Computed values

- Zr4Ir4FeCoNi2Al4 (space group I-42m), biaxially strained by +4.5% in the (001) plane: DFT-PBEsol (remark: doubtful) largest local spin magnetic moment μ_spin 0.877 μB
- MgNiGaO4 (space group Imma): DFT-HSE06 largest local spin magnetic moment μ_spin 0.883 μB
- Lu4Sc2RhO12 (space group P1): DFT-HSE06 largest local spin magnetic moment μ_spin 1.469 μB
- rhombohedral BiFeO3 (space group R3c), +1.8% shear strain between [1-100] and [11-20]: DFT-r2SCAN largest local spin magnetic moment μ_spin 3.879 μB, E(ε) − E(0) 0.640 meV atom⁻¹, shear stress 0.918 GPa; vs measured: unstrained BiFeO3 (rhombohedrally distorted perovskite, R3c): ordered moment = 4.11 μB (single crystal, for Fe)
- VTe (space group Cmcm), lattice parameters set to VSe values: DFT-r2SCAN largest local spin magnetic moment μ_spin 2.300 μB
- Li2CrBr4 (space group C2/m), lattice parameters set to Li2CrCl4 values: DFT-HSE06 largest local spin magnetic moment μ_spin 3.713 μB
- LiLa2FeO6 (space group R-3), uniaxially strained by +1.5% along [0001], zero transverse strain: LDA+U (remark: not the ground state) largest local spin magnetic moment μ_spin 2.539 μB, E(ε) − E(0) 2.159 meV atom⁻¹, σ_uniaxial (tensile > 0) 4.213 GPa
- Cs2ReF6 (space group P-3m1), biaxially strained by +1.5% in the (0001) plane: mBJ largest local spin magnetic moment μ_spin 2.705 μB
- MnTe (space group P42/mnm): DFT-HSE06 (remark: not the ground state) largest local spin magnetic moment μ_spin 4.552 μB; vs measured: MnTe (NiAs type, P63/mmc): ordered moment = 5 μB (for Mn)
- NaAgBaCoV2O8 (space group P3m1): DFT-HSE06 largest local spin magnetic moment μ_spin 2.734 μB
- Ba2VO3 (space group C2/m): PBEsol+SOC largest local spin magnetic moment μ_spin 2.237 μB, largest orbital moment magnitude on any atom 0.035 μB
- TiCoGe (space group P-62m), at 10 gigapascals: PBEsol+SOC (remark: doubtful: the result may owe much to the strain of another method's geometry) largest local spin magnetic moment μ_spin 0.213 μB
- TlCrF6 (space group R-3), biaxially strained by +1.5% in the (0001) plane: r2SCAN+rVV10 largest local spin magnetic moment μ_spin 2.528 μB, orbital contribution to the magnetic moment of the most magnetic element -0.029 μB, E(ε) − E(0) 0.838 meV atom⁻¹, avg. in-plane stress (+ = tension) 0.660 GPa
- MnCr2O8 (space group P-3), ferromagnetic alignment: DFT (LDA) largest local spin magnetic moment μ_spin 2.196 μB
- Sc4CoCu3 (space group P4/mmm), biaxially strained by -2.4% in the (001) plane: DFT (LDA) (remark: doubtful) largest local spin magnetic moment μ_spin 0.215 μB, E(ε) − E(0) 7.149 meV atom⁻¹
- Sc2MnCdC (space group P4/mmm), lattice parameters set to Sc2MnAuC values: SOGGA largest local spin magnetic moment μ_spin 0.002 μB
- CaCoOS (space group Cmc21): DFT-r2SCAN largest local spin magnetic moment μ_spin 2.374 μB; vs measured: CaCoOS (P63mc): ordered moment = 2.72 μB (for Co, 8 K, neutron powder diffraction)
- BaMn2NP (space group Cmcm), at 10 gigapascals: mBEEF (remark: not the ground state; doubtful: the result may owe much to the strain of another method's geometry) largest local spin magnetic moment μ_spin 2.193 μB
- Ba4ZrTaRu2O12 (space group R-3m), biaxially strained by +1% in the (0001) plane: DFT-HSE06 largest local spin magnetic moment μ_spin 1.165 μB
- LuVPO (space group Pmma), +1% biaxial strain in the (100) plane: DFT-PBEsol largest local spin magnetic moment μ_spin 1.651 μB, E(ε) − E(0) 2.413 meV atom⁻¹, avg. in-plane stress (+ = tension) 2.312 GPa
- CaMgV4O10 (space group Amm2): DFT-r2SCAN largest local spin magnetic moment μ_spin 0.786 μB
- BaLiNiF6 (space group C2): DFT-HSE06 largest local spin magnetic moment μ_spin 0.868 μB
- BaFeRhO6 (space group P312), at 4.5 GPa: DFT-HSE06 (remark: doubtful) largest local spin magnetic moment μ_spin 2.675 μB
- CsVCl3 (space group P63/mmc): PBEsol+SOC largest local spin magnetic moment μ_spin 2.066 μB, largest orbital moment magnitude on any atom 0.033 μB; vs measured: ordered moment = 1.9 μB (CsNiCl3 type, single crystal, for V, extrapolated to 0 K)